Simulation summary

bixbyite Gd2O3 | LAK | E_f -3.71 eV atom⁻¹ [expt.: formation enthalpy -1819.6 kJ/mol (298.15 K)]
thorianite (ThO2) | HSEsol | E_f -4.12 eV atom⁻¹ [expt.: formation enthalpy -1226 kJ/mol (298 K)]
half-Heusler PdErSb | optB86b-vdW | E_f -1.11 eV atom⁻¹
β-LiAl (Fd-3m) | RPBE | E_f -0.17 eV atom⁻¹ [expt.: formation enthalpy -48.6 kJ/mol (experimental value quoted from Barin's thermochemical tables)]
trigonal magnesium bromide (MgBr2) (P-3m1, trigonal) | r²SCAN | E_f -1.72 eV atom⁻¹ [expt.: formation enthalpy -509 kJ/mol]
AuBe5-type Ni5Zr | r²SCAN+D3 | E_f -0.30 eV atom⁻¹ [expt.: formation enthalpy -210 kJ/mol]
cotunnite-type CaH2 (Pnma) | r²SCAN0 | E_f -0.70 eV atom⁻¹ [expt.: formation enthalpy -0.627 eV/atom]
triclinic Na2Be4B4O11 (P1, triclinic) | optB86b-vdW | E_f -2.64 eV atom⁻¹
AlNb4C3 MAX phase | PBEsol | E_f -0.64 eV atom⁻¹
B2 YRh (Pm-3m) | revPBE+D3 | E_f -0.83 eV atom⁻¹ [expt.: formation enthalpy -152.2 kJ/mol (powder, direct synthesis calorimetry at 1473 K)]
Ba(IO3)2·H2O (C2/c) | revPBE | E_f -0.91 eV atom⁻¹ [expt.: formation enthalpy -1337 kJ/mol for Ba(IO3)2(H2O) (monoclinic, 298 K)]
orthorhombic NaGe3P3 (Pmc2_1, orthorhombic) | PBE0 | E_f -0.21 eV atom⁻¹
perovskite MnGdO3 | r²SCANh | E_f -2.98 eV atom⁻¹
tetragonal chromium germanide (Cr5Ge3) (I4/mcm, tetragonal) | r²SCAN+rVV10 | E_f -0.02 eV atom⁻¹
rhombohedral NaBO2 (R-3c, rhombohedral) | rev-vdW-DF2 | E_f -2.37 eV atom⁻¹ [expt.: formation enthalpy -977 kJ/mol (298 K)]
akimotoite (MgSiO3) (R-3) | BEEF-vdW | E_f -2.69 eV atom⁻¹ [expt.: formation enthalpy -1486.6 kJ/mol (ilmenite, 298 K)]